Compound, Symmetry, Case, Method, Remark, Result, experiment
triclinic Mg2Cd2TeSe3, P1, -, revM06, -, computed band gap 3.78 eV, -
triclinic C13H12N2O2, P-1, -, HSE06+D3(BJ), -, computed band gap 3.47 eV, -
CaSnO3, R-3, -1.5% biaxial strain in the (0001) plane, r²SCAN, doubtful, hole mass (harmonic mean over directions) 2.486 m_e, -
tetragonal SrPbO3 (strontium plumbate), I4/mcm, -, HSE06, -, volume 14.6 Å³ per atom, SrPbO3 (Pnma): volume 14.54 Å³/atom (diffraction)
trigonal Cd3Zn3Se5Te, P3m1, -, PBEsol, -, median energy of the optical transitions 4.593 eV, -
orthorhombic SnSiO4, Cmmm, -, PBEsol, -, static permittivity 12.9, -
monoclinic Mg4Se2I3Br, Cm, -, HISS, -, computed smallest direct gap 3.882 eV; hole mass (harmonic mean over directions) 0.565 m_e, -
rhombohedral Ti2InN, R3m, -, PET-OMAD-S (machine-learned potential), -, volume 14.0 Å³ per atom, -
rhombohedral PdNiF6, R-3, 90° spin-spiral state, LDA, -, largest spin moment on one atom 1.459 μB; energy relative to the parallel start 14.54 meV per Ni atom, -
orthorhombic Ni2AgRu4, Imm2, -, r2SCAN-L, doubtful: it includes the strain energy of another functional's geometry, energy of formation 0.22 eV per atom, -
Ag2CrS2F, P-3m1, spins up-up-down-down, WC+U, -, net moment 0.00 μB per atom, -
trigonal InGa5PSb5, P3m1, -, PET-OMat-S (machine-learned potential), -, volume 29.5 Å³ per atom, -
cubic AgRu7, Fm-3m, -, r²SCAN, -, energy of formation 0.39 eV per atom, -
tetragonal Na2GaBO4, I-4, -, r²SCAN, -, energy of formation -2.23 eV per atom, -
orthorhombic CuPtNi2Al2, Amm2, uniaxial strain ε = -0.8% along [001], r2SCAN+rVV10, -, volume 12.3 Å³ per atom, -
cubic Sr2ZrTaO6, Fm-3m, uniaxial strain ε = -0.5% along [110], r²SCAN, -, density 6.609 g/cm³; mean distance to the nearest neighbour 2.183 Å; shortest distance from Ta to its first shell of neighbours 1.998 Å; longest distance from Ta to its first shell of neighbours 2.001 Å; mean transverse strain 0.164 %, -